* Co4Ni3Ga (space group I4/mmm, tetragonal), -0.5% isotropic strain within the (001) plane: DFT (PBEsol) V/N 10.6 A^3/atom
* Sc4RuRh (space group I422, tetragonal), at 4 gigapascals: r2SCAN meta-GGA V/N 19.2 A^3/atom
* Ti2TaMoC3 (space group P-1, triclinic), -1% isotropic strain within the (010) plane: DFT (PBEsol) V/N 11.4 A^3/atom
* SnF2 (space group P4/nmm, tetragonal): HISS V/N 14.9 A^3/atom [measured: SnF2 (P212121): volume = 18.11 Å³/atom (diffraction)]
* CsRbLa2O4 (space group P-6m2, hexagonal): DFT-LDA V/N 19.2 A^3/atom
* HfNi3 (space group Pmmn, orthorhombic): AM05 V/N 12.5 A^3/atom
* Ag2Sn3 (space group P6_3/mmc, hexagonal): PET-OMAD-S (machine-learned potential) V/N 23.7 A^3/atom
* BeFeSi (space group I4mm): DFT (PBEsol) V/N 9.6 A^3/atom
* W5Rh (space group P4/mmm): rMS-RPBEl V/N 15.6 A^3/atom
* PtAg (space group R-3m, rhombohedral), at 7.5 gigapascals: DFT (PBEsol) V/N 15.1 A^3/atom
* In2Ga2PSb3 (space group P3m1, trigonal): LAK V/N 31.6 A^3/atom
* LiYI4 (space group P2/m, monoclinic): r2SCAN+D3(BJ) V/N 37.1 A^3/atom
* CIN (space group Pmmn, orthorhombic): rev-vdW-DF2 V/N 26.0 A^3/atom
* C26H12F2N2O4 (space group P21/c), at 0.5 GPa: SevenNet-0+D3(BJ) (machine-learned potential) (remark: doubtful: it relaxed to a cell whose proportions differ from the given one's by over 8%) V/N 9.7 A^3/atom [measured: C26H12F2N2O4 (P21/c) at ambient pressure: volume = 10.64 Å³/atom (295 K, diffraction)]
* C15 TiCo2 (space group Fd-3m): EAM (force field) V/N 13.1 A^3/atom [measured: volume = 12.55 Å³/atom (diffraction)]
* CaAuGa6 (space group P4/mmm, tetragonal), at 15 gigapascals: DFT (PBEsol) V/N 16.7 A^3/atom
* Li2Si3O7 (space group Pbcm, orthorhombic), uniaxially strained by +0.8% along [100]: r2SCAN+rVV10 V/N 11.8 A^3/atom [measured: unstrained Li2Si3O7 (Pbcm): volume = 11.95 Å³/atom (298 K, diffraction)]
* TiCrSb (space group Pnma, orthorhombic): DFT (PBEsol) V/N 16.9 A^3/atom
* Ga4TeSe3 (space group Cm), +2.4% uniaxial strain along [010]: rev-vdW-DF2 V/N 26.8 A^3/atom
* Mg2Zn4Se5Te (space group Cm), -1% biaxial strain in the (100) plane: PET-OMAD-S (machine-learned potential) V/N 24.2 A^3/atom
* ScAgS2O8 (space group C2/m, monoclinic): r2SCAN meta-GGA V/N 13.6 A^3/atom
* Ru2AgCu4 (space group R3m, rhombohedral), +2.25% isotropic strain within the (0001) plane: PET-OMAD-S (machine-learned potential) V/N 13.2 A^3/atom
* RbPbCl3 (space group R-3, rhombohedral): DFT (PBEsol) V/N 35.5 A^3/atom
* Sc6MgZnO2 (space group Fm-3m), -0.8% biaxial strain in the (110) plane: DFT (PBEsol) V/N 16.6 A^3/atom
* Cd3Hg3SSe5 (space group Cm, monoclinic): MACE-MPA-0 (machine-learned potential) V/N 30.0 A^3/atom
* MnPt3Pd (space group Imm2, orthorhombic): DFT (PBEsol) (remark: not the ground state) V/N 14.6 A^3/atom
* PtPdAgIn (space group Pmmm, orthorhombic): r2SCAN meta-GGA V/N 16.7 A^3/atom
* MgZr4Co5 (space group P4/mmm): MS1 (remark: doubtful) V/N 16.3 A^3/atom
* MnAg5Al (space group P4/mmm, tetragonal): r2SCAN meta-GGA V/N 17.9 A^3/atom
* Ir7Ni (space group Fm-3m, cubic), uniaxially strained by -1.5% along [110]: DFT (PBEsol) V/N 13.7 A^3/atom
* AsCl5 (space group C2/m, monoclinic), at 2 gigapascals: rev-vdW-DF2 V/N 23.7 A^3/atom
* kesterite Cu2ZnGeTe4: MACE-MPA-0+D3(BJ) (machine-learned potential) V/N 27.0 A^3/atom